C6H16Cl4N4Pt (P21/c): theory against experiment

Volume: calculated: r²SCAN+rVV10 10.7 Å³/atom | expt.: 11.09 Å³/atom (150 K, diffraction)